Calculated properties

[revTPSS] In2CdS4 (Fd-3m): V/N = 23.4 Å^3/atom [experimental value: volume = 22.48 Å³/atom (diffraction)]
[r²SCAN+D3(BJ)] ordered MoS0.5Se1.5 (Pmn21): V/N = 19.8 Å^3/atom
[BLYP] Mg4SSe2Te (C222), C222 order (remark: doubtful: it includes the strain energy of another functional's geometry): total energy with respect to the P-4m2-ordered phase = -3.692 meV/atom
[PBEsol+DMFT] HfNbCGe (P-3m1): highest long-lived on-site d-electron moment in the paramagnetic (PM) phase = 0.074 Bohr magnetons, largest unscreened (instantaneous) d-shell local moment = 1.692 Bohr magnetons, quasi-particle mass in units of the bare band mass = 1.035
[PBEsol] SrVF6 (Fm-3m): V/N = 19.0 Å^3/atom
[PBEsol] Ni7Ag (Fmm2): mass density = 9.613 g/cc, mean nearest-neighbor separation = 2.460 Å, unit cell dimension a = 5.009 Å, b lattice parameter = 8.211 Å, lattice constant c = 8.715 Å, mean distance between the nickel site and the 12 closest atoms = 2.510 Å
[HSE06] cinnabar-type HgTe, uniaxial strain ∥ [0001]: -3.6%: unit cell dimension a = 4.788 Å, lattice constant c = 9.970 Å, mass density = 8.261 g/cc, mean nearest-neighbor separation = 2.697 Å, shortest Hg–neighbor distance in the first coordination shell = 2.697 Å, maximum distance from Hg to its first-shell neighbors = 2.697 Å [experimental value: unstrained HgTe (F-43m): density = 8.17 g/cm³]
[PBEsol+D3(BJ)] inverse perovskite Ca3SnO: V/N = 20.8 Å^3/atom [experimental value: volume = 22.59 Å³/atom (diffraction)]